rocksalt ScS by DFT (r2SCAN) -> average volume per atom 18 Å^3/atom; vs experiment: volume 17.23 Å³/atom (diffraction)
SrB<sub>4</sub>O<sub>7</sub> (space group Pmn2<sub>1</sub>, No. 31) by DFT (r2SCAN) -> shear modulus 131 GPa, Young's modulus of elasticity 310 GPa
BaPd<sub>2</sub>Si (131) surface (space group Cmcm, No. 63) by DFT (r2SCAN) -> specific surface energy 0.8 J/m2
InOCl (space group P4/nmm, No. 129) by hybrid DFT (HSE06) -> calculated min. direct gap 2.09 eV
AgS (space group Fm-3m), (111) surface by DFT (r2SCAN) (remark: perhaps lowered by a distortion) -> specific surface energy 0.5 J/m2
AcCuTe<sub>2</sub> (space group P2<sub>1</sub>/c, No. 14) by DFT (r2SCAN) -> calculated energy band gap 1.1 eV
CaThSc<sub>2</sub>Si<sub>2</sub> (space group P4/nmm, No. 129) by DFT-PBEsol -> average surface energy of the equilibrium crystal shape 0.92 J/m2, largest {hkl} Wulff area fraction 48 %, flatness of the Wulff construction 2.1, crystal elongation from the Wulff construction 1, sphericity of the equilibrium crystal shape 0.84, energy of formation of a 5 nm nanocrystal -0.386 eV per atom
Pd<sub>2</sub>CuAg<sub>5</sub> (space group I4mm, No. 107) by DFT (r2SCAN) -> shear modulus 36 GPa, Young's modulus of elasticity 100 GPa
As (space group Pm-3m, No. 221) by DFT (r2SCAN) -> enthalpy of formation 0.2 eV per atom; vs experiment: As (yellow): formation enthalpy 14.6 kJ/mol (relative to grey arsenic)
BaAlAc<sub>3</sub>Te<sub>3</sub> (space group Pm-3m, No. 221) by r²SCAN+rVV10 -> average volume per atom 39 Å^3/atom
Si: silicon with 1 B and 1 Si added, structure 2ba24a by our DFT code (PBEsol) -> relative energy (starting structure = 0) -0.11 eV
K<sub>8</sub>(O<sub>2</sub>)(PO<sub>4</sub>)<sub>2</sub> (space group C2/m, No. 12) by hybrid DFT (HSE06) -> calculated min. direct gap 4.31 eV
Sn2GeS6 (space group P-31m), (0001) surface, against: ZnO by r²SCAN+rVV10 -> depth of the valence band maximum below the vacuum level in semilocal DFT 6.93 eV, semi-local DFT electron affinity (EA) 5.41 eV
ScNi<sub>3</sub> (space group Pm-3m, No. 221) by DFT (r2SCAN) -> maximum local magnetic moment 0.30 μB, volume magnetization μ<sub>0M</sub> 0.15 T, magnitude of the spin polarization at the Fermi level 78 %, ferromagnetic stabilization energy relative to the lowest competing magnetic order 19 meV per magnetic atom
TaO(AsO4) (space group Pca21) by DFT (r2SCAN) -> high-frequency relative permittivity 3.62, lowest optical phonon frequency at Γ 37 cm^-1, max. Gamma-point phonon frequency (incl. LO/TO splitting) 1063 cm^-1
Ba<sub>2</sub>YInSe<sub>5</sub> (space group Cmc2<sub>1</sub>, No. 36) by r²SCAN+rVV10 -> enthalpy of formation -1.9 eV per atom
CeRu3C (space group Pm-3m) by DFT (r2SCAN) -> average volume per atom 14 Å^3/atom
PrAg2Ge2 (space group I4/mmm, no. 139), (1 0 1) surface by DFT (r2SCAN) -> WF 2.8 eV
Au<sub>2</sub>ZrSn (space group Fm-3m, No. 225) by DFT (r2SCAN) -> enthalpy of formation -0.3 eV per atom
K<sub>2</sub>NaMgH<sub>5</sub> (space group P4/nmm, No. 129), element: Na, temperature: 600, vacancies: 2 by PET-MAD corrected by r²SCAN, by classical dynamics (remark: an upper limit) -> log10 Na self-diffusivity (or upper limit) in MD simulations with a DFT-corrected force field at T = 600 K and 2% Na-site vacancy concentration -5.52 cm²/s, logarithm of the sodium ion conductivity (or its upper limit) at 600 K with 2% vacancies on the sodium sublattice -1.25 log₁₀ of S/cm
RbAcMo2O8 (space group C2/m) by hybrid DFT (HSE06) -> calculated min. direct gap 5.50 eV
AcZrN<sub>2</sub> (space group R-3m, No. 166) by DFT (r2SCAN) -> average volume per atom 16 Å^3/atom
(⅓ ML As + ⅓ ML F + ⅓ ML I)/Ge(111) at strain ε = +3% by VASP (PBE) -> grafting energy -0.365 eV per site
AgPb<sub>2</sub>Se<sub>6</sub> (001) surface (space group I4/mcm, No. 140), alternative termination by r²SCAN+rVV10 -> specific surface energy 0.5 J/m2